First-principles data

formula, symmetry, case, experiment, method, cell volume per atom [Å3/atom]
La2P, "I4/mmm, #139", -1.5% biaxial strain in the (001) plane, -, LDA, 25.7
C9H5N, "P-1, #2", -, "volume 11.28 Å³/atom (120 K, diffraction)", rVV10, 10.8